| Formula | Symmetry | Method | Result | experiment |
|---|---|---|---|---|
| 2H-carborundum | - | HSEsol | computed direct band gap 5.01 eV; density 3.27 g/cm3 | density = 3.2 g/cm³ (2H wurtzite, single crystal, X-ray density, X-ray diffraction); SiC (3C, F-43m): smallest direct gap = 6.0 eV (298 K) |
| scheelite-type BaMoO4 | I41/a | HSE06 | computed direct band gap 5.58 eV | band gap = 4.43 eV (Urbach fit of absorption edge) |
| In2CdGeN4 | I-42m, no. 121 | HSE06 | computed direct band gap 1.15 eV | - |
| In2TeS4 | Pmma, no. 51 | HSE06 | computed direct band gap 1.39 eV; computed band gap including spin-orbit coupling 1.38 eV | - |
| calcium copper titanium oxide | Im-3, no. 204 | r²SCAN | computed direct band gap 1.29 eV | smallest direct gap = 2.2 eV (powder, optical absorption at room temperature) |
| CdMg2S3 | Cmc21, no. 36 | HSE06 | computed direct band gap 3.74 eV | - |
| Co6SrO11 | P63/mmc, no. 194 | HSE06 | computed direct band gap 1.88 eV | - |
| Lu2GeO5 | C2/c | HSE06 | computed direct band gap 5.49 eV; computed band gap including spin-orbit coupling 5.48 eV; density 7.53 g/cm3; energy relative to the most stable decomposition products 7 meV atom⁻¹ | - |
| Ir2Ba3O9 | R-3c, no. 167 | HSE06 | computed direct band gap 2.35 eV | - |
| Pt2CuS4 | P2/m, no. 10 | HSE06 | computed direct band gap 1.52 eV; computed band gap including spin-orbit coupling 1.03 eV; density 7.67 g/cm3; energy relative to the most stable decomposition products -4 meV atom⁻¹ | - |
| Ca2ZnAs2 | Cmc21 | r²SCAN | computed direct band gap 1.33 eV; computed band gap including spin-orbit coupling 1.18 eV | - |
| SnTlPS4 | Pna21, no. 33 | HSEsol | computed direct band gap 2.22 eV; computed band gap including spin-orbit coupling 2.06 eV; density 4.66 g/cm3; energy relative to the most stable decomposition products -4 meV atom⁻¹ | SnTlPS4 (orthorhombic): density = 4.61 g/cm³ (X-ray density) |
| SnSrGeO5 | C2/c, no. 15 | HSE06 | computed direct band gap 4.51 eV; computed band gap including spin-orbit coupling 4.44 eV | - |
| magnesium methanide | Fm-3m, no. 225 | HSE06 | computed direct band gap 2.31 eV | - |
| La2BaO4 | Pnma, no. 62 | HSE06 | computed direct band gap 4.66 eV; computed band gap including spin-orbit coupling 4.53 eV; density 6.36 g/cm3; energy relative to the most stable decomposition products 3 meV atom⁻¹ | - |
| InPF6 | R-3m, no. 166 | HSE06 | computed direct band gap 6.01 eV; computed band gap including spin-orbit coupling 5.66 eV | - |